NaAgO2 in Cmcm by r²SCAN+rVV10 => E_f -0.76 eV per atom
ThCl4 in I41/amd by DFT-PBE => calculated E_g^dir 3.72 eV
N2SeS2O2 in C2/c by r²SCAN+D4 => E_f -0.10 eV per atom
Rb2Pd3S4 in Fmmm by HSEsol => net spin moment 0.00 Bohr magnetons per atom
Ta3N5 in Cmcm by DFT-PBE => mean atomic volume 13.0 Å3/atom [expt.: volume = 12.82 Å³/atom (diffraction)]
Y2Mn3O6 in C2/m by r²SCAN+U (remark: the magnetic order is undecided) => net spin moment 0.00 Bohr magnetons per atom
Hf3In in R3m by DFT (r2SCAN) => volumetric mass density 12.05 g/cm^3, energy above the convex hull of competing phases 105 meV per atom, cohesive energy (E_coh) 5.45 eV per atom, density of states at the Fermi level 0.74 per eV per atom
NaBeBr3 in C2 by hybrid DFT (HSE06) => calculated E_g 5.84 eV